According to PBE+D3(BJ), ordered AlAs0.5Sb0.5 (space group No. 160) (remark: without LO-TO splitting) has a top zone-centre optical mode of 362 cm-1.
At the GGA-PBE level, GeO2 (space group No. 96) (remark: without LO-TO splitting) shows a top zone-centre optical mode of 889 cm-1. As measured, GeO2 (rutile, P42/mnm) has a highest zone-centre phonon of 870 cm⁻¹ (B2g Raman).
According to GGA-PBE, Rb2WCl6 (space group No. 225) (remark: without LO-TO splitting) has a top zone-centre optical mode of 336 cm-1. As measured, it has a highest zone-centre phonon of 348 cm⁻¹ (powder, Raman).
According to SevenNet-0 (machine-learned potential), Hf2ZrNbO8 (space group R3m) (remark: without LO-TO splitting) has a top zone-centre optical mode of 556 cm-1.
At the GGA-PBE level, CdGeCS (space group Pmm2) (on the lattice of ZnGeCS) (remark: without LO-TO splitting) shows a top zone-centre optical mode of 750 cm-1.
According to PET-OMat-S (machine-learned potential), LaNi2Ge2 (space group No. 139) (uniaxially strained by -1% along [001]) (remark: without LO-TO splitting) has a top zone-centre optical mode of 234 cm-1.
At the PET-OMAD-S (machine-learned potential) level, SnZnSeTe (space group No. 160) (remark: without LO-TO splitting) shows a top zone-centre optical mode of 202 cm-1.
According to GGA-PBEsol, ordered PbS0.5Se0.5 (space group No. 166) (remark: without LO-TO splitting) has a top zone-centre optical mode of 191 cm-1.
At the PET-OMat-S (machine-learned potential) level, CrAu7 (space group No. 225) (remark: without LO-TO splitting) shows a top zone-centre optical mode of 165 cm-1.
At the SevenNet-l3i5 (machine-learned potential) level, PbSi5Ge6 (space group C2) (remark: without LO-TO splitting) shows a top zone-centre optical mode of 347 cm-1.
At the GGA-PBEsol level, RuVSi4 (space group No. 123) (remark: without LO-TO splitting) shows a top zone-centre optical mode of 424 cm-1.
According to PET-MAD-S 1.6 (machine-learned potential), ordered PbHf0.5Ti0.5O3 (space group No. 25) (+1% biaxial strain parallel to (001), zero out-of-plane strain) (remark: without LO-TO splitting) has a top zone-centre optical mode of 700 cm-1.